beta1-K2UF6
functional: HSE
computed least direct gap: 3.57 eV
computed band gap with spin-orbit coupling: 3.24 eV

monoclinic BaV3O8 (P21/m, no. 11)
functional: r²SCAN+U+rVV10
computed least direct gap: 1.71 eV

pyrochlore Gd2Ti2O7
functional: HSE
computed least direct gap: 4.49 eV
experimental value: band gap = 3.5 eV (cubic pyrochlore)

orthorhombic AlSiCN (Pmc21, no. 26)
functional: HSE
computed least direct gap: 4.36 eV
density: 3.25 g/cm³
energy above competing phases: 32 meV/atom

SrNb2O6 (Pbam)
functional: HSE
computed least direct gap: 4.58 eV
experimental value: SrNb2O6 (P21/c): band gap = 4.18 eV (powder, UV-vis diffuse reflectance absorption edge)

orthorhombic Dy2ScNbO7 (Imma, no. 74)
functional: HSE
remark: 4f levels left out
computed least direct gap: 3.98 eV

monoclinic Cu2GaO2(BO3) (P21/c, no. 14)
functional: r²SCAN
computed least direct gap: 1.01 eV

orthorhombic Ag2GeSeS2 (Imm2, no. 44)
functional: r²SCAN+rVV10
computed least direct gap: 0.13 eV

orthorhombic KFeF4 (Cmcm, no. 63)
functional: r²SCAN+U
computed least direct gap: 3.63 eV

GeSi7 (P-43m)
functional: r²SCANh
computed least direct gap: 1.01 eV
computed band gap with spin-orbit coupling: 0.98 eV
density: 2.74 g/cm³
energy above competing phases: 4 meV/atom

Ba2Zr3VF20 (P1)
functional: HSE
computed least direct gap: 3.57 eV

La2InO2 (I4/mmm)
functional: HSE
computed least direct gap: 0.18 eV

SnSiO3 (P2/c)
functional: HSE
computed least direct gap: 3.45 eV

trigonal Pb2GeTeSe2 (P3m1, no. 156)
functional: r²SCAN+rVV10
computed least direct gap: 0.71 eV

cubic Cd3BeTe4 (P-43m, no. 215)
functional: HSE
computed least direct gap: 2.09 eV
computed band gap with spin-orbit coupling: 1.79 eV

cubic Sc3GaO6 (Ia-3, no. 206)
functional: r²SCAN+rVV10
computed least direct gap: 3.26 eV